Computed values

compound & symmetry & case & method & remark & result & expt. \\
\hline
α-BeSO$_4$ & - & -2% biaxial strain in the (001) plane & DFT-PBEsol & - & polycrystalline shear wave velocity 3.703 km s⁻¹; Debye temperature from elastic constants 535.4 K & - \\
TiTaZrAl5 & P4/mmm & - & DFT-r2SCAN & - & volumetric mass density 5.646 g/cc; nearest-neighbor distance averaged over all atoms 2.822 Å; lattice constant a 3.992 Å; cell length c 8.398 Å; average distance from the Zr site to its 12 nearest neighbors 2.893 Å & - \\
wurtzite SiGe & P6$_3$mc & - & DFT-r2SCAN & - & V/N 21.3 Å³ per atom & - \\
cubic diamond (C) & - & at 6 GPa & DFT-PBE & - & Hill shear modulus 532.7 GPa; E$_{Hill}$ 1150 GPa; c$_{11}$ 1082 GPa; c$_{12}$ 141.4 GPa; c$_{44}$ 578.8 GPa & C (cubic, Fd-3m) at ambient pressure: C12 = 125 GPa (single crystal); C (diamond, Fd-3m) at ambient pressure: shear modulus = 532.6 GPa (single crystal, GHz-ultrasonic interferometry), Young's modulus = 1200 GPa (approximate value), C11 = 1076 GPa (single crystal, 293 K, ultrasonic), C44 = 574 GPa (single crystal, 300 K, inelastic X-ray scattering) \\
IrF3 & R-3c & - & DFT-PBE & doubtful & CBM effective mass 7.60 mₑ & - \\
Mg$_2$Si & Fm-3m & -0.8% biaxial strain in the (001) plane & DFT-PBEsol & - & Hill shear modulus 48.12 GPa; E$_{Hill}$ 113.8 GPa; energy relative to the unstrained structure 1.239 meV atom⁻¹; mean in-plane stress (negative in compression) -1.114 GPa; polycrystalline longitudinal sound velocity 7.784 km s⁻¹; polycrystalline shear wave velocity 4.853 km s⁻¹ & unstrained Mg2Si (Fm-3m): shear modulus = 47.6 GPa (Voigt average from measured stiffnesses), Young's modulus = 117.7 GPa \\
rock salt LiBr & Fm-3m & at 15 GPa & PET-OMAD-S (machine-learned potential) & - & Hill shear modulus 32.34 GPa; E$_{Hill}$ 84.46 GPa; c$_{11}$ 154.1 GPa; c$_{12}$ 31.70 GPa; c$_{44}$ 20.49 GPa; Hill-averaged Poisson ratio 0.306 & LiBr (Fm-3m) at ambient pressure: C11 = 39.4 GPa (single crystal, 298 K), C12 = 18.7 GPa (300 K), C44 = 19.1 GPa (single crystal, 298 K); LiBr (NaCl structure, Fm-3m) at ambient pressure: Young's modulus = 37.67 GPa (polycrystal, 298 K, Voigt-Reuss-Hill average of single-crystal constants, from single-crystal elastic constants); LiBr (rock salt, Fm-3m) at ambient pressure: shear modulus = 14.7 GPa (300 K, Hill average of single-crystal elastic constants, ultrasonic pulse), Poisson's ratio = 0.253 (295 K, Hill average of single-crystal elastic constants, ultrasonic pulse) \\
AuCu3-type ScIn$_3$ & - & - & LDA (VWN) & doubtful & average band velocity magnitude at E$_F$ 6.010 10⁵ m/s & - \\